Simulation summary

Bi2Ca2O12Ta2Ti (Pc, #7) by r²SCAN → formation energy from the elements -2.83 eV/atom
(11-20) Ag4AlBa surface (P-6m2, #187) by r²SCAN → vacuum work function 3.45 eV
orthorhombic PW by r²SCAN → magnetization M 0.00 μ_B/atom
CoMnO6Tl2 (P2_1/c, #14), start: HSE06 by DFT (HSE06) → Eg (HSE06 starting point for G₀W₀) 1.16 eV
inverse spinel Co2NiO4 (Imma, #74) by GGA-PBEsol → electron-phonon resistivity at room temperature along the direction of highest conductivity 78.00 μΩ·cm, mean spin polarization of the phonon-limited electrical conductivity -100 %, magnitude of the average transport spin polarization (electron–phonon scattering only) 100 %, phonon-limited current spin polarization P, maximized over direction 100 %
InN6P4 (C2/m, #12) by r²SCAN → magnetization M 0.00 μ_B/atom
B6BeC (C2/m, #12) by r²SCAN → ρ_calc 2.53 g/cm^3, energy above the lowest-energy combination of other phases -39 meV/atom, E_coh 6.26 eV/atom
wolframite-type FeNbO4 by r²SCAN+U → volume 10.9 A^3/atom; vs observed: volume = 10.82 Å³/atom (diffraction)
As4SiSnZn2 (I-42m, #121), temperature: 900, bands: hse06, carriers: electrons, doping: 19 by AMSET without the carriers' screening of phonons (r²SCAN's bands fitted to HSE06's, with spin-orbit coupling) → relative contribution of polar optical phonons to electron scattering in the pure crystal at 900 K 79 %, intrinsic electron–polar-phonon scattering rate at 900 K 27.5 per ps, σ (AMSET, ne = 10¹⁹ cm⁻³, T = 900 K) 294 S/cm, S (AMSET, ne = 10¹⁹ cm⁻³, T = 900 K) -298 μV/K
Nd3SrTe4 (P6_3mc, #186) by r²SCAN → formation energy from the elements -1.75 eV/atom
CCa4OPb2Tm2 (P4/mmm, #123), gap: HSE06, wavelength: 365, period: 100, width: 30, height: 150 by r²SCAN, with independent particles → refractive index n of the film at 365 nm 3.02, film k at 365 nm 2.26
rutile F2Zn (P4_2/mnm, #136), temperature: 300 by Boltzmann equation in r²SCAN → Tr(κL)/3 (r2SCAN, T = 300 K) 7.7 W/(m·K), r2SCAN BTE phonon thermal conductivity κph in the direction of poorest heat conduction at room temperature 6.96 W/(m·K), r2SCAN Boltzmann-transport lattice thermal conductivity anisotropy (highest/lowest direction) at room temperature 1.32, mean phonon Γ/ω at room temperature (r2SCAN BTE) 3.20 %, fractional contribution of intermode tunnelling to κph at room temperature from the phonon Boltzmann equation in r2SCAN 5.00 %
FLu3O4 (C2, #5) by r²SCAN → bulk modulus K 125 GPa
BCo3 (Pnma, #62) by r²SCAN → formation energy from the elements -0.11 eV/atom
Al4Ga4P6S3 (Cmc2_1, #36) by r²SCANh → volume 21.0 A^3/atom
Cu4Ge3O8 (R-3m, #166) by r²SCAN → formation energy from the elements -1.18 eV/atom
Ag2Mg5Cd3I18 (P321) by r²SCAN+rVV10 → formation energy from the elements -0.91 eV/atom
Fe6HSi6 (P2_1, #4) by r²SCAN → ρ_calc 6.32 g/cm^3, energy above the lowest-energy combination of other phases 42 meV/atom, E_coh 4.70 eV/atom, D(EF) 0.15 per eV per atom
(11-21) HP-Bi2O3 surface (P31c, #159) by r²SCAN+rVV10 → surface energy σ 0.69 J/m²
Al3Te5 (P2_1/c, #14) by r²SCAN with the gap of HSE06, with independent particles → film k at 248 nm 2.04, refractive index n of the film at 248 nm 3.00
GeMnPa (C2/m, #12) by r²SCAN → formation energy from the elements -0.37 eV/atom
Mn2O5Sm mullite by PBEsol+U → total (electronic + ionic) dielectric constant 13.8
CdGa2P4Si (I-4, #82) by r²SCAN → bulk modulus K 85 GPa
Hf4Mo2NOZr2 (I4/mmm, #139) by r²SCAN → bulk modulus K 173 GPa